ZrSnS3 (Pnma): calculated and measured properties

Volume. Experiment gives 23.63 Å³/atom (295 K, diffraction). Calculations give 24.98 Å³/atom with r2SCAN, 23.11 Å³/atom with PBEsol, 24.24 Å³/atom with MS2, 25.31 Å³/atom with HSE06, 23.55 Å³/atom with vdW-DF3-opt2, 23.6 Å³/atom with HSEsol, 25.48 Å³/atom with PBE, 22.24 Å³/atom with LDA, 23.93 Å³/atom with r²SCAN+D3(BJ), 25.28 Å³/atom with PBE0, 25.16 Å³/atom with PET-MAD-S 1.6 (machine-learned potential), 24.25 Å³/atom with optB88-vdW, 24.51 Å³/atom with rVV10 and 24.29 Å³/atom with r²SCAN+D4.

Band gap. Measurements give 1.16 eV (powder, optical measurement) and 1.21 eV (powder, optical measurement). Calculations give 2.39 eV with PBE0, 0.64 eV with LDA, 1.26 eV with r2SCAN, 1.53 eV with G0W0 from r²SCAN, by G0W0, as the ionisation rates use it, 1.80 eV with GW (G0W0 from r²SCAN), 1.23 eV with SCAN, 1.00 eV with rVV10, 1.06 eV with PBE, 1.13 eV with r²SCAN+rVV10, corrected for spin-orbit coupling, 0.75 eV with PBEsol, 1.45 eV with HSEsol, 1.14 eV with r²SCAN+D3, 1.52 eV with HSE06 and 0.87 eV with vdW-DF3-opt2.

Density. Measurements give 4.302 g/cm³ (orthorhombic, calculated from X-ray cell). Calculations give 4.017 g/cm³ with HSE06, 4.07 g/cm³ with r2SCAN, 3.99 g/cm³ with PBE, 4.24 g/cm³ with r²SCAN+rVV10, 4.51 g/cm³ with HSE06+D3 and 4.4 g/cm³ with PBEsol.